DFT results

| Formula | Space group | Case | Method | Remark | Result | lab value |
|---|---|---|---|---|---|---|
| B3N2P | I-4m2 | -1% biaxial strain in the (100) plane | AM05 | - | energy relative to the unstrained structure 3.557 meV atom⁻¹; ⟨σ$_{∥}$⟩ (tension positive) -7.309 GPa | - |
| GaYN$_{2}$ | No. 115 | - | WC | - | theoretical VBM–CBM gap 0.37 eV | - |
| alpha-lithium metaaluminate | No. 166 | - | PBEsol | - | elastic tensor component C$_{33}$ 258.7 GPa; elastic tensor component C$_{44}$ 67.45 GPa; polycrystalline Poisson's ratio ν (Hill average) 0.205; aggregate compressional wave velocity V$_{P}$ 9.315 km s⁻¹; polycrystalline transverse sound velocity 5.673 km s⁻¹; elastic-constant Debye temperature T$_{D}$ 931.0 K | LiAlO2 (phase not stated): Debye temperature 676 K (calorimetric, low-temperature heat capacity) |
| Ti$_{2}$NbCN$_{2}$ | No. 139 | - | LDA | - | cell volume per atom 9.8 Å3/atom | - |
| zinc-blende AlP | F-43m | - | PBEsol | - | aggregate compressional wave velocity V$_{P}$ 7.933 km s⁻¹; polycrystalline transverse sound velocity 4.419 km s⁻¹; elastic-constant Debye temperature T$_{D}$ 535.9 K | Debye temperature 687 K (300 K) |
| nickel monoaluminide | No. 187 | fixed AgAl cell | PBEsol | - | magnetic moment per atom 0.00 μ_B/atom | - |
| MgZnTe$_{2}$ | No. 115 | (001) in-plane biaxial strain of +0.5% | PET-OMAD-S (machine-learned potential) | - | average lattice thermal conductivity at 300 K 10.60 W/(m·K); κ$_{L}$ perpendicular to c at 300 K 11.32 W/(m·K); c-axis phonon thermal conductivity κ$_{ph}$ at T = 300 K 9.168 W/(m·K); average κ$_{L}$ at 300 K (isotopically pure) 10.95 W/(m·K) | - |
| B2 LuAu | Pm-3m | -1.5% biaxial strain in the (001) plane | PBE+D3(BJ) | - | cell volume per atom 21.0 Å3/atom | unstrained LuAu (Pm-3m): volume 21.35 Å³/atom (diffraction) |
| RuO2 | P42/mnm | - | r2SCAN | - | cell volume per atom 10.4 Å3/atom | volume 10.45 Å³/atom (diffraction) |
| Cu3Au-type HfIr$_{3}$ | - | (001) in-plane biaxial strain of +1.2% | PBE | - | N(E) within ~0.2 eV of E$_{F}$ 0.680 states/eV per atom; ⟨v$_{F}$⟩ 5.067 10⁵ m/s | - |
| Al$_{2}$NP | No. 160 | - | r2SCAN+rVV10 | without LO-TO splitting | highest phonon wavenumber at q = 0 (without LO–TO splitting) 664 1/cm | - |
| α-elemental boron | - | (0001) in-plane biaxial strain of -1% | r2SCAN0 | - | theoretical direct band gap 2.872 eV | B (amorphous): smallest direct gap 2.08 eV (298 K, onset of direct absorption, tentative assignment, 0.37 um film, optical absorption) |
| LaIn$_{3}$ | No. 221 | - | PBEsol | doubtful | ⟨v$_{F}$⟩ 5.827 10⁵ m/s | - |
| indium(III) phosphide | - | - | SCAN | - | cell volume per atom 25.5 Å3/atom | volume 25.41 Å³/atom (diffraction) |
| body-centered cubic vanadium metal | - | - | PBEsol | - | volumetric mass density 6.527 g/cm³; average distance from each atom to its closest neighbor 2.563 angstrom; a-axis lattice constant 2.959 angstrom; average of the 8 shortest interatomic distances from the V site 2.563 angstrom | density 6110 kg/m³ (bcc, 292 K), a = 3.03 Å (bcc) |
| frankdicksonite (barium difluoride) | - | under 10 GPa pressure | GW (G0W0@PBE) | - | theoretical VBM–CBM gap 10.05 eV | BaF2 (Fm-3m) at ambient pressure: band gap 10.5 eV |
| NaCl-type scandium monoantimonide | - | - | PBE | - | N(E) within ~0.2 eV of E$_{F}$ 0.180 states/eV per atom; ⟨v$_{F}$⟩ 6.580 10⁵ m/s; Hill-averaged shear modulus G$_{H}$ 36.10 GPa; E$_{Hill}$ 91.72 GPa; elastic tensor component C$_{11}$ 153.0 GPa; elastic tensor component C$_{12}$ 23.35 GPa | - |
| antifluorite dipotassium telluride | - | under uniaxial strain of +2% in the [001] direction, other dimensions fixed | PBEsol | - | average electron effective mass 0.29 m_0 | - |
| KMgP | No. 129 | - | PBE | doubtful | reciprocal of the direction-averaged inverse hole effective mass 0.769 m_0 | - |
| aluminium nitride | - | uniaxial strain ε = +1.5% along [11$\bar{2}$0] | PBE+D3 | - | theoretical direct band gap 4.337 eV | unstrained AlN (P63mc): band gap 6.28 eV |
| VTaCP | No. 187 | - | r2SCAN | - | N(E) within ~0.2 eV of E$_{F}$ 0.561 states/eV per atom; ⟨v$_{F}$⟩ 3.815 10⁵ m/s | - |
| alpha′-Ag3In | Pm-3m | -1.5% biaxial strain in the (001) plane | PBEsol | - | ρ$_{0λ}$ within the basal plane 8.873 10⁻¹⁶ Ω m²; ρ$_{0λ}$ along c 9.303 10⁻¹⁶ Ω m² | - |
| TiIrCoAl | No. 99 | - | PBE | - | E$_{f}$ -0.73 eV per atom | - |
| ZrTaC2 | P4/mmm | - | PBEsol | - | N(E) within ~0.2 eV of E$_{F}$ 0.283 states/eV per atom; ⟨v$_{F}$⟩ 7.426 10⁵ m/s; isotropically averaged Drude plasma energy 6.353 eV; bare in-plane plasma frequency ω$_{p}$,ab 6.249 eV; Drude plasma energy ħω_p along the c axis 6.556 eV; product of resistivity and electron mean free path, averaged over directions 9.853 10⁻¹⁶ Ω m² | - |
| L12 PdCu3 | Pm-3m | +1.6% biaxial strain in the (001) plane, other dimensions held | r2SCAN | doubtful | ⟨v$_{F}$⟩ 7.260 10⁵ m/s | - |
| half-Heusler YNiSb | - | uniaxial strain ε = +1.5% along [001] | LDA | - | theoretical VBM–CBM gap 0.27 eV | - |
| Li2RhAl | F-43m | - | LDA | - | wavenumber of the lowest-lying optical phonon at the Brillouin zone centre (negative if imaginary) 238.0 1/cm | - |
| TaWC | No. 156 | - | PBEsol | - | intrinsic resistivity at 300 K 10.7 uOhm cm | - |
| AlBN$_{2}$ | No. 115 | (110) in-plane biaxial strain of -1% | HSE06@PBE | - | theoretical direct band gap 4.359 eV | - |
| Na$_{3}$Li | No. 225 | - | PBEsol | - | N(E) within ~0.4 eV of E$_{F}$ 0.471 states/eV per atom; Hill-averaged shear modulus G$_{H}$ 3.12 GPa; E$_{Hill}$ 8.38 GPa; ω$_{max}$(Γ) of the simulation cell 181.1 1/cm; mixing energy relative to Li and Na in the Im$\bar{3}$m structure 35.14 meV atom⁻¹; polycrystalline Poisson's ratio ν (Hill average) 0.343 | - |
| niobium(IV) carbide | No. 221 | - | MS2 | - | theoretical VBM–CBM gap 0.00 eV | NbC (Fm-3m): band gap 0 eV (a metal, no gap) |
| zinc-blende GaAs | F-43m | +0.75% shear strain between [110] and [001] | PBEsol | - | theoretical VBM–CBM gap 0.35 eV | unstrained GaAs (F-43m): band gap 1.43 eV (bulk) |